formula & space group & case & functional & remark & result & experiment \\
\hline
AlBN$_{2}$ & R3m & -0.5% axial strain in the [0001] direction & SCAN & - & electron effective mass 0.42 m_e & - \\
LaYBr$_{3}$Cl$_{3}$ & P-6 & ε$_{biax}$ = +1.5% in the (0001) plane & DFT (r2SCAN) & - & electron effective mass 2.38 m_e & - \\
B2 AlCo & Pm-3m & - & DFT-PBEsol & - & density 6.360 g/cm³; mean distance to the nearest neighbour 2.442 Å; lattice constant a 2.820 Å; mean distance from the Al site to its 8 nearest neighbours 2.442 Å & density 6.04 g/cm³, a = 2.86 Å \\
S & P3221 & - & PBEsol+D3 & - & calculated band gap 1.40 eV & S (Fddd): band gap 2.5 eV \\
CaCO$_{3}$ & Ama2 & at p = 2.5 GPa & HSE06@PBE & - & calculated band gap 6.66 eV & - \\
WN & P6$_{3}$mc & [0001]–[1-100] shear strain: +4.5% & DFT (r2SCAN) & - & density of states within about 0.2 eV of the Fermi level 0.668 states/eV per atom; mean Fermi velocity 3.820 10⁵ m/s; energy relative to the unstrained cell 4.951 meV/atom; shear stress 2.949 GPa & - \\
CoAgNi & P3m1 & - & DFT-PBEsol & doubtful & density of states within about 0.4 eV of the Fermi level 1.080 states/eV per atom; largest spin moment on one atom 1.824 μB & - \\
Th$_{2}$Ga & I4/mcm & - & WC & - & density of states within about 0.2 eV of the Fermi level 0.975 states/eV per atom & - \\
PbZnSSe & P3m1 & - & PET-OMat-S (machine-learned potential) & - & formation energy -0.52 eV/atom & - \\
CaMgNb$_{2}$P$_{4}$ & P4/mmm & same cell size and shape as CaMgTi$_{2}$P$_{4}$ & MACE-MPA-0 (machine-learned potential) & - & shear modulus (Hill average) 54.02 GPa; Young's modulus (Hill average) 136.3 GPa; elastic constant C11 221.9 GPa; elastic constant C12 29.53 GPa; elastic constant C13 27.84 GPa; elastic constant C33 242.2 GPa & - \\
1T-HfSe$_{2}$ & P-3m1 & - & rev-vdW-DF2 & - & formation energy -1.39 eV/atom & - \\
ordered Cd$_{0.5}$Mg$_{0.5}$Te & P3m1 & - & revPBE & - & electron effective mass 0.12 m_e & - \\
Ti$_{2}$TaWRu$_{4}$ & P4/mmm & - & PET-OMat-S (machine-learned potential) & - & volume 15.1 Å³/atom & - \\
Co$_{5}$Ni$_{2}$SiGe$_{3}$ & P-6m2 & - & PET-OMat-S (machine-learned potential) & - & shear modulus (Hill average) 57.64 GPa; Young's modulus (Hill average) 155.4 GPa; elastic constant C11 264.1 GPa; elastic constant C12 172.5 GPa; elastic constant C13 97.21 GPa; elastic constant C33 275.3 GPa & - \\
CuAu-ordered GaAlN2 & P-4m2 & - & hybrid DFT (HSE06) & - & calculated smallest direct gap 4.130 eV & - \\
LiS & P6$_{3}$/mmc & - & DFT-PBEsol & - & calculated band gap 0.98 eV & - \\
HfNb$_{2}$N$_{3}$ & P-3m1 & - & optB88-vdW & doubtful: it includes the strain energy of another functional's geometry & formation energy -1.62 eV/atom & - \\
β-Si$_{3}$N$_{4}$ & - & ε$_{biax}$ = -1.2% in the (0001) plane & hybrid DFT (HSE06) & - & calculated smallest direct gap 5.888 eV & unstrained Si3N4 (Fd-3m): band gap 4.85 eV (powder, soft X-ray emission and absorption) \\
ZrN & P6$_{3}$/mmc & input structure in space group P63/mmc & DFT-PBEsol & - & volume 11.8 Å³/atom & ZrN (Fm-3m): volume 11.99 Å³/atom (diffraction) \\
AgCuAl$_{2}$ & P2/m & - & rev-vdW-DF2 & - & calculated band gap 0.00 eV & - \\
PtCu$_{3}$Al$_{6}$ & Pm & +2% axial strain in the [001] direction & DFT (LDA) & - & density of states within about 0.2 eV of the Fermi level 0.273 states/eV per atom & - \\
wurtzite AlN & P63mc & - & PET-MAD-S 1.6 (machine-learned potential) & - & shear modulus (Hill average) 126.5 GPa; Young's modulus (Hill average) 311.4 GPa; elastic constant C11 378.6 GPa; elastic constant C12 118.0 GPa; elastic constant C13 96.53 GPa; elastic constant C33 358.0 GPa & shear modulus 131 GPa (ceramic, average over several tests, plate impact tests), Young's modulus 350 GPa (hexagonal, ceramic, approximate), C11 410 GPa (wurtzite, 300 K), C12 149 GPa (wurtzite, 298 K), C13 99 GPa (wurtzite, 298 K), C33 389 GPa \\
Ta6PtAl & Pm-3 & - & DFT-PBEsol & - & density 15.97 g/cm³; mean distance to the nearest neighbour 2.639 Å; lattice constant a 5.142 Å; mean distance from the Ta site to its 14 nearest neighbours 2.988 Å & - \\
PbSiSb$_{2}$ & R3m & - & rev-vdW-DF2 & - & volume 35.1 Å³/atom & - \\